| compound | space group | experiment | functional | mean atomic volume [A^3/atom] |
|---|---|---|---|---|
| RbRhSe2 | R-3m | - | r²SCAN+rVV10 | 23.7 |
| La3Th | P4/mmm | - | DFT-r2SCAN | 35.6 |
| YScFe4 | F-43m | - | DFT-PBE | 15.0 |
| Hf2C | P-3m1 | - | DFT-r2SCAN | 16.5 |
| YRuSi | Pnma | - | DFT-r2SCAN | 17.9 |
| NaPtH3 | Pm-3m | - | DFT-PBEsol | 9.3 |
| YbGaH | Cmcm | - | DFT-r2SCAN | 15.9 |
| rubidium germanium bromide (RbGeBr3) | Pna2_1 | volume = 34.80 Å³/atom (diffraction) | DFT-r2SCAN | 35.8 |
| FeSb2 | Pnnm | volume = 20.32 Å³/atom (diffraction) | DFT-r2SCAN | 21.1 |
| NaGa2 | P6/mmm | - | DFT-r2SCAN | 20.3 |
| NaZnP | R3m | - | r²SCAN+rVV10 | 21.7 |
| Au2(SO4)3 | P-1 | - | r²SCAN+rVV10 | 18.0 |
| ruthenium ditelluride (RuTe2) | Pa-3 | volume = 21.75 Å³/atom (diffraction) | r²SCAN+rVV10 | 22.0 |
| HoScB4 | Pbam | - | DFT-r2SCAN | 11.3 |
| SiNF | Pca2_1 | - | r²SCAN+D4 | 11.4 |
| LiBePdBr5 | C2/m | - | r²SCAN+rVV10 | 24.6 |
| calcium ferrate(IV) (CaFeO3) | Pnma | - | r²SCAN+U | 10.7 |
| Al2SnAs2 | Pnma | - | HSE06+D3 | 24.2 |
| PdZr2S4 | Cm | - | vdW-DF3-opt2 | 20.7 |
| ScTi3Be2Si4 | Cm | - | DFT-r2SCAN | 13.9 |
| Cs2BeTiO4 | Pnma | - | DFT-r2SCAN | 18.2 |
| Bi2Pd2O7 | Fd-3m | - | DFT-r2SCAN | 12.7 |
| ZrNi3B2 | P6/mmm | - | DFT-r2SCAN | 10.5 |
| NaCaScF6 | P312 | - | DFT-r2SCAN | 14.1 |